Simulation summary

| Crystal | Symmetry | Case | experiment | Theory | Remark | Calculated band gap [eV] |
|---|---|---|---|---|---|---|
| BaTh2P2Se2 | I-4 | - | - | HSE06 with spin-orbit coupling | - | 1.27 |
| iron boride Fe3B4 | Immm | - | - | r2SCAN meta-GGA | - | 0.00 |
| AlSn2Bi intermetallic | R-3m | - | - | r2SCAN+rVV10 | - | 0.00 |
| lithium aluminum telluride (LiAlTe2) | Pna21 | - | - | HSE06 hybrid DFT | - | 3.15 |
| HfMnZn2 intermetallic | P63/mmc | - | - | r2SCAN meta-GGA | - | 0.00 |
| copper nickel sulfide Cu2Ni3S4 | P21/c | non-spin-polarized | - | r2SCAN+rVV10 | - | 0.00 |
| Fe(OH)Br | C2/m | - | - | r2SCAN+U+rVV10 | - | 3.31 |
| Tl4In2TeSe4 | Cmc21 | - | - | HSE06+D3 | - | 1.54 |
| palladium hafnium oxide PdHf2O6 | P321 | - | - | r2SCAN meta-GGA | - | 2.12 |
| NaAgCuAuS2 | Pbcm | - | - | r2SCAN meta-GGA | - | 0.40 |
| strontium silver fluoride Sr2AgF7 | C2/c | - | - | r2SCAN meta-GGA | - | 1.39 |
| magnesium beryllium selenide MgBeSe2 | I-42d | - | - | r2SCANh | - | 3.79 |
| cobalt oxyhydroxide (CoO(OH)) | R3m | - | - | r2SCAN+rVV10 | - | 1.71 |
| Sc4BN5 | R-3m | - | - | r2SCAN meta-GGA | - | 1.16 |
| lithium calcium silicide LiCaSi2 | Pnma | - | - | r2SCAN+rVV10 | - | 0.00 |
| cesium hexafluoronickelate(IV) (Cs2NiF6) | Fm-3m | - | - | r2SCAN+U | - | 2.95 |
| aluminum niobate (AlNbO4) | Pbcn | - | - | HSE06 hybrid DFT | - | 4.25 |
| strontium titanium ruthenium nitride Sr2Ti2RuN5 | Immm | - | - | r2SCAN meta-GGA | - | 0.00 |
| AlGeBi | R-3m | - | - | r2SCAN+rVV10 | - | 0.00 |
| iron thorium nitride FeTh2N4 | I4/mmm | - | - | GGA-PBEsol | - | 0.00 |
| manganese nickel nitride Mn3Ni2N | P4132 | - | - | r2SCAN meta-GGA | - | 0.00 |
| Ho2(SO4)3 | P2/c | - | - | HSE06 hybrid DFT | 4f levels left out | 7.14 |
| NbOF | R-3 | - | - | r2SCAN meta-GGA | - | 0.00 |
| Mn2SeS | P-6m2 | - | - | HSE06 hybrid DFT | - | 2.12 |
| Na5Cd2InZr2O10 | C2 | - | - | HSE06 hybrid DFT | - | 4.03 |
| SrV3NSe4 | Pmmn | - | - | r2SCAN meta-GGA | - | 0.32 |
| AgNbSiS4 | Pmma | - | - | r2SCAN+rVV10 | - | 0.00 |
| LiMnC | P4/nmm | - | - | r2SCAN meta-GGA | - | 0.00 |
| MnGa2Al intermetallic | C2/m | non-spin-polarized | - | r2SCAN meta-GGA | - | 0.36 |
| Si3B22C4 | Cm | - | - | HSE06 hybrid DFT | - | 2.33 |
| zirconyl oxalate (ZrO(C2O4)) | C2/c | - | - | r2SCAN+rVV10 | - | 3.32 |
| niobium ditelluride (NbTe2) | P63/mmc | - | NbTe2 (C2/m): band gap 0 eV (a metal, no gap) | HSE06 hybrid DFT | - | 0.00 |